Crystal	Symmetry	System	lab value	Theory	Remark	Calculated band-gap energy [eV]
4H-SiC	P63mc	at 3 GPa	SiC (4H, P63mc) at ambient pressure: band gap = 3.26 eV (below 5 K)	DFT (PBEsol)	-	2.12
Li2NaPb	Fm-3m, #225	-	-	DFT (PBEsol)	-	0.00
CuAu-ordered Ga2AsSb	P-4m2	-	GaAs0.5Sb0.5 (alloy, F-43m): band gap = 0.81 eV	HSE06 hybrid DFT	-	0.66
ordered Ge1.5Si1.5N4	R3, #146	-	-	HSE06@PBE	-	4.33
Pb2CdBr6	P3m1, #156	-	-	r2SCAN meta-GGA	-	2.76
RuCu	Pm-3m, #221	in the unit cell of NiCu	-	DFT (PBE)	-	0.00
ordered Ge0.5Sn0.5Se	P4mm, #99	-	-	mBJ	-	0.31
ordered Hf0.5Zr0.5O2	P21/m, #11	-	-	HSE06@PBE	-	6.24
Ag2Hg	P6/mmm	-	-	DFT (PBE)	-	0.00
Pd3Cu3Si2	Pmmm, #47	-	-	BLYP	-	0.00
1T-HfS2	P-3m1	-	band gap = 1.96 eV (1T octahedral layered)	DFT-LDA	-	0.69
BiCuSeO	P4/nmm, #129	-	band gap = 0.8 eV (ZrSiCuAs type, approximate)	DFT-LDA	-	0.24
Sb2S2Te	I4/mmm, #139	-	-	AM05+SOC	-	0.00
InGaO3	P63/mmc, #194	-	InGaO3 (β-Ga2O3 type, C2/m): band gap = 3.3 eV (approximate)	r2SCAN meta-GGA	-	2.17
C3Si	P3m1, #156	[0001]–[1-100] shear strain: +2.4%	-	HSE06@PBE	-	2.08
Cu6FeGeS8	F-43m, #216	-0.8% (001) biaxial strain	-	DFT (PBEsol)	-	0.00
ordered Ta0.4Nb0.6C	Amm2, #38	in the unit cell of Ta2Nb3N5	-	DFT (PBE)	-	0.00
LiInO2	R-3m	+1.5% uniaxial strain along [0001], other dimensions held	LiInO2 (I41/amd): optical gap = 4.0 eV (from a Tauc plot, at an unstated temperature, by diffuse reflectance, on a powder)	HSE06@PBE	-	3.84
In4TeS3	-	sheet, +2% biaxial strain in its plane	-	DFT (PBE)	-	1.68
ScGaAl2N4	P3m1, #156	-	-	GW (G₀W₀@PBEsol)	-	4.43
NbTe2	P63/mmc, #194	-	NbTe2 (C2/m): band gap = 0 eV (a metal, no gap)	r2SCAN+rVV10	-	0.00
FeAu7	I4/mmm, #139	ε_[110] = +2%, uniaxial	-	DFT-LDA	-	0.00
ordered Sc0.25In0.75N	Pm-3m, #221	ε_[111] = -1.2%, uniaxial	-	DFT (PBE)	doubtful: the gap is so narrow that the bands may be crossed or inverted	0.03
PdCdP4	Pc, #7	-	-	DFT (PBE)	-	0.18